| crystal | symmetry | system | measured | method | remark | result |
|---|---|---|---|---|---|---|
| YZn$_5$ | P6/mmm, hexagonal | - | volume 17.00 Å³/atom (diffraction) | r²SCAN | - | volume 16.5 Å^3/atom |
| La$_2$Be$_2$O$_5$ (lanthanum beryllate) | C2/c, monoclinic | - | - | r2SCAN, harmonic | - | frequency of the lowest-lying optic mode at the Brillouin-zone centre (r²SCAN, imaginary taken as negative) 56 cm-1; highest zone-centre mode frequency from r²SCAN, neglecting LO–TO splitting 831 cm-1; lowest r2SCAN phonon frequency at zone-boundary points q = G/2 (negative if imaginary) 32 cm-1; largest imaginary phonon frequency (r2SCAN, given as negative, 0 if none) 0 cm-1; maximum phonon frequency (r2SCAN) 909 cm-1; avg. phonon freq. (DFT, r2SCAN) 407 cm-1 |
| AgPt$_2$Se$_3$ | P$\bar{3}$m1, trigonal | - | - | r2SCAN+rVV10 | - | largest principal value of the r2SCAN BTE lattice thermal conductivity tensor at 300 K 3.32 W/m·K |
| Li$_2$Mg$_2$O$_{13}$Si$_5$ | P$\bar{1}$, triclinic | - | - | r²SCAN | - | net magnetization 0.00 μB/atom |
| Cd3TeSe2 | Fdd2 | (010) surface | - | r2SCAN+rVV10 | - | VBM depth below vacuum 5.82 eV |
| LaNaSe$_4$ | P4/nbm, tetragonal | (102) face | - | r2SCAN+rVV10 | may be polar | surface energy 0.62 J/m² |
| GeHg$_3$I$_2$ | Cmce, orthorhombic | - | - | r2SCAN, of the electrons alone, at long wavelengths | - | double refraction 0.255; refractive index 2.682 |
| Zn2Al2S5 | P21 | - | - | r²SCAN | - | lattice thermal conductivity along the a axis at 300 K from the Boltzmann transport equation with r2SCAN 8.45 W/m·K; component of the lattice thermal conductivity tensor along b at 300 K (DFT-r2SCAN, BTE) 10.48 W/m·K; κ$_L$ along c at 300 K (r2SCAN-BTE) 7.64 W/m·K; MFP below which phonons contribute 50% of κ$_{lat}$ at 300 K (r²SCAN, BTE) 203.2 nm; isotopically pure average lattice thermal conductivity at 300 K (r2SCAN, BTE) 8.99 W/m·K; four-phonon scattering rate of heat-carrying phonons normalized to their total rate at 300 K (Boltzmann equation, r2SCAN functional) 6.9 % |
| NaErF$_4$ (sodium erbium fluoride) | I4$_1$/amd, tetragonal | (112) face | - | r²SCAN | 4f levels left out | VBM depth below vacuum 9.02 eV |
| CuIn3P2Se2 | P-4m2 | temperature: 300 | - | Boltzmann equation in r2SCAN+rVV10 | - | average κ$_{lat}$ (r2SCAN+vdW, 300 K) 10.17 W/m·K; lowest directional κ$_L$ at 300 K (r2SCAN, phonon BTE) 7.77 W/m·K; lattice thermal conductivity anisotropy ratio κ$_{max}$/κ$_{min}$ at 300 K (BTE, r2SCAN) 1.47; average phonon linewidth-to-frequency ratio at 300 K from the Boltzmann transport equation with r2SCAN 2.17 %; fraction of the phonon thermal conductivity carried by interband tunneling at 300 K (r2SCAN BTE) 0.76 % |
| CrVO4-type indium vanadate | - | - | InVO4 (phase not stated): density 4.61 g/cm³ (crystalline phase) | r2SCAN+rVV10 | - | ρ 4.77 g/cm³; energy relative to the most stable decomposition products -55 meV/atom; atomisation energy per atom 5.48 eV atom⁻¹ |
| TlLuTe2 | R-3m | - | - | G0W0 with spin-orbit coupling | - | calculated band gap 1.24 eV |
| HgMgSeTe | R3m, rhombohedral | temperature: 300, mass of: Hg, mass: 112.4 | - | Boltzmann equation in r2SCAN+rVV10, with Hg's mass set to 112.4 | - | average lattice thermal conductivity at 300 K (BTE, r2SCAN) with the atomic mass of one element changed 1.76 W/m·K; maximum directional κ$_L$ at 300 K from the r2SCAN phonon Boltzmann transport equation with one element's mass modified 2.12 W/m·K; lattice thermal conductivity along the least conductive direction at 300 K (BTE, r2SCAN, one element's atomic mass modified) 1.03 W/m·K; κ$_L$,max/κ$_L$,min at 300 K (r²SCAN, BTE, mass of one element modified) 2.06; r2SCAN BTE isotope-pure κ$_{ph}$ at T = 300 K, averaged over directions, with one element assigned a different mass 1.78 W/m·K; mean relative phonon linewidth at 300 K (BTE, r2SCAN, one element's mass changed) 6.77 % |
| Nd2Ni2In | P4/mbm | - | - | r2SCAN+rVV10 | - | E$_f$ -0.44 eV atom⁻¹ |
| GeSbS | P-1 | - | - | Boltzmann equation in r2SCAN+rVV10 | - | fraction of the phonon thermal conductivity carried by interband tunneling at 300 K (r2SCAN BTE) 0.83 %; lattice thermal conductivity anisotropy ratio κ$_{max}$/κ$_{min}$ at 300 K (BTE, r2SCAN) 6.02; lowest directional κ$_L$ at 300 K (r2SCAN, phonon BTE) 1.39 W/m·K; average phonon linewidth-to-frequency ratio at 300 K from the Boltzmann transport equation with r2SCAN 1.19 %; average κ$_{lat}$ (r2SCAN+vdW, 300 K) 4.35 W/m·K |
| BiTe$_3$Y$_4$ | R$\bar{3}$m, rhombohedral | - | - | r2SCAN+D4 | - | E$_f$ -1.45 eV atom⁻¹ |
| B$_6$GaO$_{18}$ScSr$_6$ | R$\bar{3}$, rhombohedral | - | - | r²SCAN | - | bulk modulus B 97 GPa |
| Al$_2$MgSi$_2$ | P$\bar{3}$m1, trigonal | - | - | optB86b-vdW | - | net magnetization 0.00 μB/atom |
| SeTeZn$_2$ | R3m, rhombohedral | temperature: 300, grain: 20, mass of: Zn, mass: 24.3 | - | Boltzmann equation in r2SCAN+rVV10, with Zn's mass set to 24.3 | - | average lattice thermal conductivity at 300 K (BTE, r2SCAN) with the atomic mass of one element changed 18.52 W/m·K; maximum directional κ$_L$ at 300 K from the r2SCAN phonon Boltzmann transport equation with one element's mass modified 19.42 W/m·K; lattice thermal conductivity along the least conductive direction at 300 K (BTE, r2SCAN, one element's atomic mass modified) 16.71 W/m·K; κ$_L$,max/κ$_L$,min at 300 K (r²SCAN, BTE, mass of one element modified) 1.16; r2SCAN BTE isotope-pure κ$_{ph}$ at T = 300 K, averaged over directions, with one element assigned a different mass 19.71 W/m·K; mean relative phonon linewidth at 300 K (BTE, r2SCAN, one element's mass changed) 0.84 % |
| Al$_2$GaN$_3$ | Cm, monoclinic | - | - | Boltzmann equation in the hybrid HSE06 | - | ratio of coherences' conductivity κ$_C$ to total lattice thermal conductivity at 300 K (Boltzmann equation, HSE06) 0.10 %; ratio of κ$_L$ along the most conductive direction to that along the least conductive at 300 K (Boltzmann transport, HSE06) 1.48; κ$_L$ along the lowest-κ direction at 300 K (HSE06, BTE) 104.53 W/m·K; mean ratio of phonon linewidth to phonon frequency at 300 K from the Boltzmann equation with HSE06 force constants 0.27 %; direction-averaged lattice thermal conductivity κ$_{lat}$ at 300 K from the HSE06 phonon BTE 129.11 W/m·K; κ$_l$,avg (HSE06, T = 300 K, grain size 50 nm) 24.5 W/m·K |
| C11b CuZr$_2$ | - | (102) face | - | r²SCAN | - | work function φ 3.81 eV |
| Ge$_3$Sc$_4$ | I$\bar{4}$3d, cubic | (310) face | - | r²SCAN | - | surface energy 1.48 J/m² |
| Ce$_2$Cs$_2$Se$_5$ | Cmce, orthorhombic | - | - | r2SCAN+rVV10 | - | volume 31.2 Å^3/atom |
| La$_4$N$_2$O | R$\bar{3}$m, rhombohedral | - | - | r²SCAN | the magnetic order is undecided | net magnetization 0.13 μB/atom |
| CdCu$_2$SeSnTe$_3$ | Cm, monoclinic | (021) face | - | r2SCAN+rVV10 | may be polar | surface energy 0.48 J/m² |
| Mg$_2$O$_4$Zr | C2/m, monoclinic | - | - | r2SCANh | - | ion-clamped dielectric constant 3.17; frequency of the lowest-lying optic mode at the zone centre 160 cm-1; frequency of the highest optical mode at the Γ point (LO–TO splitting included) 761 cm-1 |
| Ca2Pd2Cu | Immm | - | - | r²SCAN | - | average interband ε$_2$ from 800 to 2500 nm 23.0; volume-normalized absorption cross-section of a small spherical particle in water, averaged over λ = 700–1350 nm 9.0 μm² per μm³; volume-normalized absorption cross-section of a small spherical particle in water, averaged over λ = 400–700 nm 23.2 μm² per μm³ |
| CuGaI$_4$ | P$\bar{4}$2c, tetragonal | - | - | r2SCAN+rVV10 | - | E$_f$ -0.45 eV atom⁻¹ |
| BiSb | R3m | - | - | r2SCAN+rVV10 | - | E$_f$ -0.01 eV atom⁻¹ |
| Fe$_{13}$Tc$_3$ | Amm2, orthorhombic | (211) face | - | r²SCAN | - | surface energy 2.74 J/m² |
| Al2Ge4O10(O2) | P-1 | (001) surface | - | r2SCAN+rVV10 | - | surface energy 0.17 J/m² |
| Al$_4$Mg$_3$O$_9$ | Cmm2, orthorhombic | - | - | HSE | - | calculated minimum direct band gap 4.77 eV; ρ 3.03 g/cm³; energy relative to the most stable decomposition products 182 meV/atom |